optB86b-vdW predicts that VCr intermetallic in Fd-3m has a density of states within about 0.2 eV of the Fermi level of 0.940 states/eV per atom and a mean Fermi velocity of 4.575 10⁵ m/s.
SevenNet-0 (machine-learned potential) predicts that TiNbIr2Co2 in Amm2 has an energy of mixing from NbIrCo and TiIrCo in the P63/mmc structure of -1.372 meV/atom.
GGA-PBEsol predicts that Ti₂NiZn₅ intermetallic in I4/mmm has a lattice constant a of 3.826 Å, a lattice constant c of 14.88 Å, a density of 7.339 g/cm³, a mean distance to the nearest neighbour of 2.605 Å and a shortest distance between two atoms of 2.575 Å.
PET-OMAD-S (machine-learned potential) gives Cd₈SeSTe₆ in Pm a formation energy of -0.41 eV/atom.
HISS gives the (110) surface plane of Rb₃CrH₆ (rubidium chromium hydride) in Fm-3m (film 6.2 angstroms in thickness) an ionization energy of 5.12 eV.
rev-vdW-DF2 gives a neutral Zr vacancy (site 3 of 3) in Zr5Ru6Al in Immm (24-atom cell) a density of states within about 0.4 eV of the Fermi level of 0.587 states/eV per atom.
MACE-MPA-0 (machine-learned potential) predicts that Pd2NiTe2 in Ibam has a volume of 18.7 Å³/atom.
GGA-PBEsol predicts that Sr₂CdAs₂ (strontium cadmium arsenide) in Cmc2₁ has a volume of 28.0 Å³/atom. When it is measured, the volume is 28.52 Å³/atom (150 K, diffraction).
HSE06+D3(BJ) predicts that a free-standing 2D crystal of W₂Mo₃S₉Se in Cm (2L) (remark: doubtful) has an electron affinity of 3.95 eV.
HISS predicts that the (001) surface plane of ZrTa₅Ru₆ intermetallic in P2/m (film 6.8 angstroms in thickness) has a work function of 4.93 eV.
SOGGA gives Sc₆NiZn₅ intermetallic in Cmmm a calculated band gap of 0.00 eV.
AM05 predicts that the (10-10) surface plane of La₆Co₂Ni intermetallic in P-31m (film 11.9 angstroms in thickness) has a density of states within about 0.2 eV of the Fermi level of 1.130 states/eV per atom.
r²SCAN gives In_Al in CaAu₂Al intermetallic in Pnma (substitution level 1/8) a lattice constant a of 7.534 Å, a lattice constant b of 7.130 Å, a lattice constant c of 6.184 Å, a mean distance from the doped site to its 6 nearest neighbours of 2.803 Å and a change in volume per atom of 1.664 %.
AM05 predicts that Pb_Al (site 2 of 3) in Ga₂Al₃AsSb₄ in P1 (substitution level 1/12) has a calculated widest gap near the Fermi level of 0.244 eV and a calculated gap between filled and empty levels of 0.000 eV.
N12 predicts that the (10-10) surface of MgAgCl3 in P-31m (17.0 Å film) has an electron affinity of 3.91 eV.
DFT-LDA gives ordered PtSe₁.₅S₀.₅ in P-3m1 a density of states within about 0.4 eV of the Fermi level of 0.215 states/eV per atom.